Simulation summary

Q: What does r2SCAN meta-GGA give for MgAu2ZnSn (P3m1)?
A: The energy of formation is -0.29 eV per atom.

Task: estimate the vdW-DF-cx result for mercury tungstate (I4_1/a).
Answer: calculated smallest direct gap 2.180 eV

As measured, PbSe (Fm-3m) has a volume of 28.67 Å³/atom (298 K, diffraction).
Q: What does PET-MAD-S 1.6 (machine-learned potential) give for PbSe (R3m)?
A: The volume is 34.3 Å³ per atom.

In the lab, LaGe2 (I41/amd) shows a band gap of 0 eV (ThSi2 type (tI12), a metal, no gap).
Q: What does r2SCAN meta-GGA give for α-ThSi2-type lanthanum digermanide?
A: The calculated band gap is 0.00 eV.

Q: What does HSEsol give for TaFePtPd (I-4m2) (-2% biaxial strain in the (001) plane)?
A: The density of states within about 0.2 eV of the Fermi level is 0.336 states/eV per atom, the spin polarisation near the Fermi level is -31.61 %, the largest spin moment on one atom is 2.846 μB, the energy relative to the unstrained cell is 13.73 meV/atom and the mean in-plane stress, positive in tension is -7.853 GPa.

Task: estimate the r²SCAN+SOC result for ordered Hf0.5Ti1.5Cu (P4mm).
Answer: density of states within about 0.2 eV of the Fermi level 0.488 states/eV per atom

Task: estimate the DD-r²SCANH result for Mg3HgS4 (P-43m).
Answer: calculated smallest direct gap 3.553 eV

Q: What does PET-OMAD-S (machine-learned potential) give for Ga3PAsSb (Cm) (remark: without LO-TO splitting)?
A: The top optical phonon is 345 cm⁻¹.

Task: estimate the r²SCAN+SOC result for CaAgGe (P6_3/mmc).
Answer: volume 21.8 Å³ per atom

Task: estimate the LAK result for La2NbAsO8 (I-4m2).
Answer: calculated smallest direct gap 4.982 eV

Q: What does TASK give for FePd2Pt (P4/mmm)?
A: The density of states within about 0.4 eV of the Fermi level is 0.627 states/eV per atom, the spin polarisation near the Fermi level is -37.51 % and the largest spin moment on one atom is 3.664 μB.

Task: estimate the SevenNet-l3i5 (machine-learned potential) result for K3AgO2 (Ibam).
Answer: lowest optical phonon at the zone centre (negative if imaginary) 41.72 cm⁻¹

Q: What does MACE-MPA-0 (machine-learned potential) give for LaFe2Si (R-3m)?
A: The volume is 18.6 Å³ per atom.

Q: What does rVV10 give for ordered WTe0.25Se1.75 (Cm)?
A: The shear modulus (Hill average) is 32.79 GPa, the Young's modulus (Hill average) is 80.51 GPa, the highest zone-centre vibration of the computed cell is 286.0 cm⁻¹, the energy of mixing from WSe2 and WTe2 in the P63/mmc structure is 9.185 meV/atom, the Poisson's ratio (Hill average) is 0.228 and the hole mass (harmonic mean over directions) is 0.961 m_e.

Task: estimate the MACE-MPA-0 (machine-learned potential) result for Ba2AuP (Fm-3m).
Answer: energy of formation -0.86 eV per atom

Q: What does WC give for NaLuSb2O6 (R3) (remark: doubtful: it relaxed to a cell whose proportions differ from the given one's by over 8%)?
A: The mean electron mass is 0.48 electron masses.

Q: What does r2SCAN meta-GGA give for LiHTe (P21/m) (remark: doubtful: it relaxed to a cell whose proportions differ from the given one's by over 8%)?
A: The lowest optical phonon at the zone centre (negative if imaginary) is -238.2 cm⁻¹.

Q: What does r²SCAN+rVV10 give for Zr2TiTe6 (R-3)?
A: The energy of formation is -0.97 eV per atom.

Q: What does PET-MAD-S 1.6+D3(BJ) (machine-learned potential) give for AlB2N3 (Imm2)?
A: The volume is 7.2 Å³ per atom.

Task: estimate the r2SCAN meta-GGA result for Ga3AlP2Sb2 (P3m1) (at the lattice parameters of Ga3AlAs2Sb2).
Answer: lowest optical phonon at the zone centre (negative if imaginary) 42.73 cm⁻¹

Q: What does DFT (PBEsol) give for Sc4S7O (Cm)?
A: The bulk modulus is 87 GPa.

Q: What does HISS give for Cu2HgPbSe4 (I-42m)?
A: The volume is 25.2 Å³ per atom.

Task: estimate the AM05 result for Y2AuAg3 (P4mm).
Answer: density of states within about 0.2 eV of the Fermi level 0.399 states/eV per atom

Task: estimate the r2SCAN meta-GGA result for HfNb2Mo3 (Cmmm).
Answer: lowest optical phonon at the zone centre (negative if imaginary) 112.6 cm⁻¹

Q: What does r²SCAN+D3(BJ) give for CaZn2WO6 (R3)?
A: The static permittivity is 19.6.

Task: estimate the r²SCAN+rVV10 result for CaScAu2Pb2 (P-3m1).
Answer: energy of formation -0.57 eV per atom

Task: estimate the PET-OMat-S (machine-learned potential) result for VHfTaO6 (P4_2nm) (remark: without LO-TO splitting).
Answer: top optical phonon 803 cm⁻¹

Q: What does WC give for CsNa2LaCl6 (R3)?
A: The calculated smallest direct gap is 4.377 eV.

Task: estimate the PET-OMAD-S (machine-learned potential) result for AlB (R-3m).
Answer: elastic constant C44 40.19 GPa, Poisson's ratio (Hill average) 0.239, longitudinal speed of sound in a polycrystal 9.199 km/s, transverse speed of sound in a polycrystal 5.385 km/s and elastic Debye temperature 808.2 K

Task: estimate the PET-MAD-S 1.6 (machine-learned potential) result for KCaP (P4/nmm) (remark: without LO-TO splitting).
Answer: top optical phonon 271 cm⁻¹

Q: What does DFT-LDA give for In4AlN2As3 (R3m) (remark: doubtful: it includes the strain energy of another functional's geometry)?
A: The energy of formation is -0.12 eV per atom.

Q: What does HSE06 hybrid DFT give for CaCd2Ag2 (I4/mmm) (remark: doubtful: it includes the strain energy of another functional's geometry)?
A: The energy of formation is -0.14 eV per atom.